DFT results

double perovskite Sr2CuTeO6 / SevenNet-0 (machine-learned potential) / elastic stiffness c44: 16.06 GPa / ν_VRH: 0.381 / longitudinal wave speed c_L in a polycrystal: 4.983 km/s / S-wave velocity of the polycrystalline material: 2.188 km/s / elastic-constant Debye temperature T_D: 312.4 K [experiment: Debye temperature 381 K (polycrystal, calorimetric, T^3 term of the heat capacity below 10 K)]
Fe6CoPt (space group P4/mmm) / PET-OMat-S (machine-learned potential) / elastic stiffness c44: 108.6 GPa / ν_VRH: 0.310 / longitudinal wave speed c_L in a polycrystal: 5.133 km/s / S-wave velocity of the polycrystalline material: 2.691 km/s / elastic-constant Debye temperature T_D: 387.8 K
Ba3ZnP2Te (space group P4/mmm) / MACE-MPA-0 (machine-learned potential) / elastic stiffness c44: 10.75 GPa
Cu / r2SCAN / elastic stiffness c44: 90.09 GPa [experiment: C44 75.8 GPa (fcc)]
Na3CaLuSe4 (space group P-43m) / PBEsol / elastic stiffness c44: 9.72 GPa / ν_VRH: 0.375 / longitudinal wave speed c_L in a polycrystal: 3.657 km/s / S-wave velocity of the polycrystalline material: 1.634 km/s / elastic-constant Debye temperature T_D: 177.6 K
Ag2CuSn (space group P3m1) / PET-OMat-S (machine-learned potential) / elastic stiffness c44: 10.99 GPa / ν_VRH: 0.439 / longitudinal wave speed c_L in a polycrystal: 3.152 km/s / S-wave velocity of the polycrystalline material: 1.039 km/s / elastic-constant Debye temperature T_D: 132.8 K
K (space group Im-3m) / LDA / elastic stiffness c44: 4.06 GPa / ν_VRH: 0.329 [experiment: C44 1.88 GPa (single crystal, 298 K, adiabatic), Poisson's ratio 0.352]
Mn2Co3Pt3 (space group P-4m2) / MACE-MPA-0 (machine-learned potential) / elastic stiffness c44: 122.8 GPa
LaSc2AlO6 (space group R32) / MACE-MPA-0 (machine-learned potential) / elastic stiffness c44: 37.98 GPa
SnSiO4 (space group I-4) / SevenNet-0 (machine-learned potential) / elastic stiffness c44: 15.57 GPa / ν_VRH: 0.170 / longitudinal wave speed c_L in a polycrystal: 3.548 km/s / S-wave velocity of the polycrystalline material: 2.237 km/s / elastic-constant Debye temperature T_D: 274.6 K
In2AsSb (space group P-4m2) / vdW-DF-cx (remark: doubtful) / elastic stiffness c44: 26.80 GPa / ν_VRH: 0.309 / theoretical Vickers hardness (H_v, empirical model): 3.085 GPa / longitudinal wave speed c_L in a polycrystal: 3.666 km/s / S-wave velocity of the polycrystalline material: 1.925 km/s / elastic-constant Debye temperature T_D: 201.7 K
ZrN (space group P63/mmc) / LDA / elastic stiffness c44: 137.1 GPa / ν_VRH: 0.249 / longitudinal wave speed c_L in a polycrystal: 8.161 km/s / S-wave velocity of the polycrystalline material: 4.715 km/s / elastic-constant Debye temperature T_D: 688.1 K [experiment: ZrN (Fm-3m): Poisson's ratio 0.26, Debye temperature 515 K (calorimetric)]
Mg4PI5 (space group P-62m) / PET-OMAD-S (machine-learned potential) / elastic stiffness c44: 14.31 GPa / ν_VRH: 0.365
Ga3AlP3Sb (space group P3m1), fixed Ga3AlAs3Sb cell / MACE-MPA-0 (machine-learned potential) / elastic stiffness c44: 30.95 GPa / ν_VRH: 0.210 / longitudinal wave speed c_L in a polycrystal: 4.807 km/s / S-wave velocity of the polycrystalline material: 2.911 km/s / elastic-constant Debye temperature T_D: 326.4 K
KPbCl3 (space group Pm-3m) / LAK / elastic stiffness c44: 2.69 GPa / ν_VRH: 0.353 / longitudinal wave speed c_L in a polycrystal: 3.294 km/s / S-wave velocity of the polycrystalline material: 1.568 km/s / elastic-constant Debye temperature T_D: 157.7 K
wurtzite InAs (space group P63mc) / PET-MAD-S 1.6 (machine-learned potential) / elastic stiffness c44: 22.55 GPa / ν_VRH: 0.294 / theoretical Vickers hardness (H_v, empirical model): 4.052 GPa / longitudinal wave speed c_L in a polycrystal: 4.076 km/s / S-wave velocity of the polycrystalline material: 2.200 km/s / elastic-constant Debye temperature T_D: 239.6 K [experiment: InAs (F-43m): Poisson's ratio 0.28 (polycrystal), longitudinal speed of sound 4.35 km/s, transverse speed of sound 2.35 km/s; InAs (sphalerite, F-43m): microindentation hardness 330 kgf/mm²; InAs (zinc blende, F-43m): Debye temperature 247 K]
LiInTe2 (space group I-42d), fixed LiGaTe2 cell / PET-OMat-S (machine-learned potential) / elastic stiffness c44: 14.98 GPa / ν_VRH: 0.371 / longitudinal wave speed c_L in a polycrystal: 3.111 km/s / S-wave velocity of the polycrystalline material: 1.407 km/s / elastic-constant Debye temperature T_D: 150.8 K
InGa3NSb3 (space group R3m) / PET-OMAD-S (machine-learned potential) / elastic stiffness c44: 26.45 GPa / ν_VRH: 0.347 / longitudinal wave speed c_L in a polycrystal: 3.893 km/s / S-wave velocity of the polycrystalline material: 1.885 km/s / elastic-constant Debye temperature T_D: 217.2 K
CuAu-ordered Ga2SbAs (space group P-4m2) / SevenNet-0 (machine-learned potential) / elastic stiffness c44: 21.09 GPa / ν_VRH: 0.325 / theoretical Vickers hardness (H_v, empirical model): 2.719 GPa / longitudinal wave speed c_L in a polycrystal: 3.651 km/s / S-wave velocity of the polycrystalline material: 1.858 km/s / elastic-constant Debye temperature T_D: 207.2 K
HfTaC2 (space group P4/mmm) / PET-OMat-S (machine-learned potential) / elastic stiffness c44: 168.6 GPa / ν_VRH: 0.212 / longitudinal wave speed c_L in a polycrystal: 6.260 km/s / S-wave velocity of the polycrystalline material: 3.783 km/s / elastic-constant Debye temperature T_D: 546.9 K
Pd2Zn3 (space group P4/mmm) / PET-OMat-S (machine-learned potential) / elastic stiffness c44: 60.93 GPa / ν_VRH: 0.364 / longitudinal wave speed c_L in a polycrystal: 4.143 km/s / S-wave velocity of the polycrystalline material: 1.917 km/s / elastic-constant Debye temperature T_D: 263.1 K
Pb2Pd3Ge (space group R-3m) / SevenNet-0 (machine-learned potential) / elastic stiffness c44: 5.85 GPa / ν_VRH: 0.428 / longitudinal wave speed c_L in a polycrystal: 3.045 km/s / S-wave velocity of the polycrystalline material: 1.082 km/s / elastic-constant Debye temperature T_D: 135.5 K
Ag (space group Fm-3m) / r2SCAN / elastic stiffness c44: 45.67 GPa / ν_VRH: 0.370 / longitudinal wave speed c_L in a polycrystal: 3.739 km/s / S-wave velocity of the polycrystalline material: 1.701 km/s / elastic-constant Debye temperature T_D: 220.7 K [experiment: C44 46.1 GPa, Poisson's ratio 0.367 (293 K, isotropic aggregate), longitudinal speed of sound 3704 m/s (293 K), transverse speed of sound 1.61 km/s (isotropic), Debye temperature 215 K (fcc, 298 K)]
In2SeS (space group R3m) / SevenNet-l3i5+D3(BJ) (machine-learned potential) / elastic stiffness c44: 8.03 GPa / ν_VRH: 0.328
Al3PAs2 (space group P3m1), on the lattice of Ga3PAs2 / GFN1-xTB (tight binding) / elastic stiffness c44: 24.42 GPa / ν_VRH: 0.235 / longitudinal wave speed c_L in a polycrystal: 5.048 km/s / S-wave velocity of the polycrystalline material: 2.972 km/s / elastic-constant Debye temperature T_D: 342.4 K
Mn2SeTe (space group R3m) / MACE-MPA-0 (machine-learned potential) (remark: not the ground state) / elastic stiffness c44: 11.33 GPa / ν_VRH: 0.336 / longitudinal wave speed c_L in a polycrystal: 3.572 km/s / S-wave velocity of the polycrystalline material: 1.778 km/s / elastic-constant Debye temperature T_D: 192.2 K
FeNi5 (space group P-3m1) / PET-OMat-S (machine-learned potential) / elastic stiffness c44: 78.81 GPa
Mg2Zn3O5 (space group R3m) / MACE-MPA-0 (machine-learned potential) / elastic stiffness c44: 38.43 GPa / ν_VRH: 0.341 / longitudinal wave speed c_L in a polycrystal: 6.496 km/s / S-wave velocity of the polycrystalline material: 3.191 km/s / elastic-constant Debye temperature T_D: 461.9 K
Mn2Co3Ni3 (space group P-4m2) / MACE-MPA-0 (machine-learned potential) / elastic stiffness c44: 135.1 GPa / ν_VRH: 0.264 / longitudinal wave speed c_L in a polycrystal: 6.072 km/s / S-wave velocity of the polycrystalline material: 3.439 km/s / elastic-constant Debye temperature T_D: 505.9 K
In2GaAlSe6 (space group P-6m2) / r2SCAN / elastic stiffness c44: 33.75 GPa / ν_VRH: 0.340 / longitudinal wave speed c_L in a polycrystal: 4.256 km/s / S-wave velocity of the polycrystalline material: 2.094 km/s / elastic-constant Debye temperature T_D: 240.8 K
ScLuBiAlO6 (space group R3) / SevenNet-l3i5 (machine-learned potential) / elastic stiffness c44: 64.18 GPa / ν_VRH: 0.303 / longitudinal wave speed c_L in a polycrystal: 5.581 km/s / S-wave velocity of the polycrystalline material: 2.965 km/s / elastic-constant Debye temperature T_D: 426.3 K
YScSn (space group I4/mmm) / PET-OMat-S (machine-learned potential) / elastic stiffness c44: 35.05 GPa